{"compound": "Ag₂ZnPbSe₄", "space_group": "I4̄, No. 82", "method": "LDA", "average volume per atom [Å³/atom]": 26}
{"compound": "InGaAl2N3As", "space_group": "Pm", "method": "LDA", "average volume per atom [Å³/atom]": 14}
{"compound": "Au₃Cu", "space_group": "I4/mmm, No. 139", "system": "+1.2% biaxial strain in the (100) plane", "method": "PBEsol", "average volume per atom [Å³/atom]": 16, "experiment": "unstrained Au3Cu (Pm-3m): volume 17.07 Å³/atom (diffraction)"}
{"compound": "TaTi₂S₅Se", "space_group": "P3m1, No. 156", "method": "rVV10", "average volume per atom [Å³/atom]": 20}
{"compound": "WFe₂Ni", "space_group": "P4/mmm, No. 123", "system": "at 2.5 GPa", "method": "PBEsol", "average volume per atom [Å³/atom]": 11}
{"compound": "BClBrI", "space_group": "P2₁/m, No. 11", "system": "at 3 GPa", "method": "SCAN+rVV10", "average volume per atom [Å³/atom]": 26}
{"compound": "Ti₂NbAl₅", "space_group": "Pmm2, No. 25", "method": "rev-vdW-DF2", "average volume per atom [Å³/atom]": 16}
{"compound": "Ba₅CaGa₂O₂", "space_group": "I4/mmm, No. 139", "method": "HSE06", "average volume per atom [Å³/atom]": 31}